Simulation summary

r2SCAN predicts that NbZn2Al [P4/mmm] has a bulk modulus of 137 GPa.
r2SCAN+U predicts that triclinic F<sub>5</sub>Ni<sub>3</sub>O [P1, No. 1] has an elastic constant (C11) of 140 GPa, an elastic constant (C12) of 110 GPa, an elastic constant (C13) of 98.2 GPa, an elastic constant (C22) of 167 GPa, an elastic constant (C23) of 91.1 GPa and an elastic constant (C33) of 201 GPa.
HSE06 gives BaEu2V2O8 [R-3m] a computed least direct gap of 1.88 eV.
r2SCAN predicts that tetragonal SScTi [P4/nmm, No. 129] has an absorption of a small sphere in water (400 to 700 nm) of 15 μm²/μm³ and an absorption of a small sphere in water (700 to 1350 nm) of 6.7 μm²/μm³.
HSE06 gives Ba2LaThO6 [P21/c] a computed band gap of 0.00 eV.
r2SCAN gives MgZrIr2 [Fm-3m] (remark: metallic, and in good metals electrons carry most of the heat) a bulk over shear modulus of 2.05, a longitudinal sound speed of 5.01 km/s, a transverse sound speed of 2.72 km/s, a mean sound speed of 3.03 km/s, a Debye temperature of 357 K and a minimum lattice thermal conductivity of 0.91 W/(m K).
r2SCAN predicts that tetragonal Ca<sub>2</sub>Rh<sub>4</sub>Sb<sub>3</sub>Zn [P-4m2, No. 115] has a plasma frequency of 3.67 eV, a rms Fermi velocity of 4.56 ×10⁵ m/s, a resistivity times mean free path of 17.8 ×10⁻¹⁶ Ω m², a lowest plasma frequency of 3.31 eV, a highest plasma frequency of 3.84 eV and a resistivity times mean free path along best axis of 16.1 ×10⁻¹⁶ Ω m².
Experimentally, Cl3K2N3O5Os (P-1) has a volume of 18.79 Å³/atom (diffraction). r2SCAN gives monoclinic Cl<sub>3</sub>K<sub>2</sub>N<sub>3</sub>O<sub>5</sub>Os [P2<sub>1</sub>/m, No. 11] a volume of 19.0 Å³ per atom.
r2SCAN predicts that orthorhombic AlCu<sub>2</sub>Ga [Pmmn, No. 59] has a resistivity times mean free path along worst axis of 19.9 ×10⁻¹⁶ Ω m².
r2SCAN gives ZrIn3 [Pm-3m] an absorption of a small sphere in water (400 to 700 nm) of 15 μm²/μm³ and an absorption of a small sphere in water (700 to 1350 nm) of 5.6 μm²/μm³.
r2SCAN gives cubic Ca<sub>6</sub>NiSr<sub>2</sub> [Fm-3m, No. 225] a states at the Fermi level per eV per atom of its element (Sr 4d) of 0.67, a states at the Fermi level per eV per atom of its element (Ca 3d) of 0.36 and a states at the Fermi level per eV per atom of its element (Ni 3d) of 0.099.
r2SCAN gives YRuIn [P21/m] a resistivity times mean free path along worst axis of 29.1 ×10⁻¹⁶ Ω m².
r2SCAN predicts that tetragonal Au<sub>7</sub>Ba<sub>2</sub>Pd [P-4m2, No. 115] has a mean interband ε2 from 800 to 2500 nm of 34.
r2SCAN gives Hf3Zr3In2 [Pmmm] a volume of 21.9 Å³ per atom.
r2SCAN gives Zr4RuRh3 [P4/mmm] a plasma frequency of 5.63 eV, a rms Fermi velocity of 5.11 ×10⁵ m/s, a resistivity times mean free path of 8.33 ×10⁻¹⁶ Ω m², a lowest plasma frequency of 5.57 eV, a highest plasma frequency of 5.73 eV and a resistivity times mean free path along best axis of 8.29 ×10⁻¹⁶ Ω m².
r2SCAN gives tetragonal Hf<sub>2</sub>LaRh<sub>2</sub> [I4/mmm, No. 139] a field gradient Vzz (La) of 4.48 ×10²¹ V/m², a field gradient's asymmetry (La) of 0.00, a quadrupole coupling size (La) of 22.3 MHz, a highest NQR line (La) of 4.78 MHz, a field gradient Vzz (Hf) of 23.0 ×10²¹ V/m² and a field gradient's asymmetry (Hf) of 0.00.
r2SCAN predicts that orthorhombic EuPdSb [Pnma, No. 62] has a sizes of spin moments (with spin-orbit coupling, Eu) of 6.72 μB.
r2SCAN predicts that monoclinic Hf<sub>5</sub>N<sub>5</sub>Ti [C2/m, No. 12] has an elastic constant (C11) of 450 GPa, an elastic constant (C12) of 156 GPa, an elastic constant (C13) of 154 GPa, an elastic constant (C22) of 424 GPa, an elastic constant (C23) of 140 GPa and an elastic constant (C33) of 450 GPa.
r2SCAN gives tetragonal RhWZn [P4/nmm, No. 129] a computed band gap of 0.00 eV.
r2SCAN+rVV10 gives cubic AsAuCl<sub>6</sub>Fr<sub>2</sub> [Fm-3m, No. 225] an electrons per atom (filled shells, As 4s) of 1.9, a band centre from the valence band top (filled shells, As 4s) of -10.57 eV, an electrons per atom (filled shells, As 4p) of 2.3, an electrons per atom (filled shells, Au 5d) of 9.7, a band centre from the valence band top (filled shells, Au 5d) of -2.89 eV and an electrons per atom (filled shells, Cl 3p) of 5.5.
r2SCAN+rVV10 predicts that monoclinic Cl<sub>4</sub>Cs<sub>2</sub>InRb [P2/m, No. 10] has an energy above hull of 79 meV/atom, a cohesive energy of 3.23 eV/atom and a density of 3.40 g/cm³.
r2SCAN predicts that TiCuGa [Immm] has a states at the Fermi level of 0.56 per eV per atom.
r2SCAN+U gives monoclinic F<sub>2</sub>I<sub>4</sub>Tl<sub>2</sub>U [C2/m, No. 12] a sizes of spin moments (with spin-orbit coupling, U) of 1.48 μB and a net spin moment (with spin-orbit coupling) of 1.91 μB per formula unit.
r2SCAN+U gives monoclinic Ag<sub>2</sub>CuMnO<sub>4</sub> [P2/m, No. 10] a volume of 11.9 Å³ per atom.
r2SCAN+rVV10 predicts that monoclinic C<sub>15</sub>H<sub>18</sub>NOP [P2<sub>1</sub>, No. 4] has a field gradient Vzz (P) of -11.3 ×10²¹ V/m², a field gradient's asymmetry (P) of 0.08, a field gradient Vzz (O) of 17.5 ×10²¹ V/m², a field gradient's asymmetry (O) of 0.71, a quadrupole coupling size (O) of 10.8 MHz and a highest NQR line (O) of 3.01 MHz.
r2SCAN gives TiNbCu2Ge4 [P4mm] a plasma frequency of 2.95 eV, a rms Fermi velocity of 5.01 ×10⁵ m/s, a resistivity times mean free path of 29.7 ×10⁻¹⁶ Ω m², a lowest plasma frequency of 1.59 eV, a highest plasma frequency of 3.43 eV and a resistivity times mean free path along best axis of 22.2 ×10⁻¹⁶ Ω m².
r2SCAN predicts that cubic InRhSn [F-43m, No. 216] has a formation energy of -0.41 eV per atom.
r2SCAN gives tetragonal Al<sub>2</sub>PdPt<sub>2</sub> [P4/mbm, No. 127] a mean Bader charge (Pd) of -0.19 e, a mean Bader charge (Pt) of -2.06 e and a mean Bader charge (Al) of 2.16 e.
r2SCAN predicts that orthorhombic BaPd<sub>5</sub>Sb<sub>2</sub> [Immm, No. 71] has a unscreened plasma energy of free electrons of 3.32 eV, a least unscreened plasma energy over polarisations of 2.62 eV, a lowest plasmon of 12.26 eV, a plasmonic quality −ε1/ε2 at 633 nm of 0.14, a sunlight absorbed by an opaque piece of 44 % and a daylight through a 10 nm film of 35 %.
r2SCAN gives orthorhombic Fe<sub>2</sub>Rh<sub>5</sub>V [Pbam, No. 55] a formation energy of -0.24 eV per atom.
r2SCAN gives orthorhombic AuGaInZr [Pmmm, No. 47] a unscreened plasma energy of free electrons of 4.83 eV, a least unscreened plasma energy over polarisations of 3.97 eV, a lowest plasmon of 13.32 eV, a sunlight absorbed by an opaque piece of 43 %, a daylight through a 10 nm film of 18 % and a width of hyperbolic range of 0.00 eV.
r2SCAN predicts that orthorhombic Ag<sub>8</sub>In<sub>3</sub>Sr<sub>3</sub> [Immm, No. 71] has a mean Bader charge (Sr) of 1.40 e, a mean Bader charge (Ag) of -0.51 e and a mean Bader charge (In) of -0.03 e.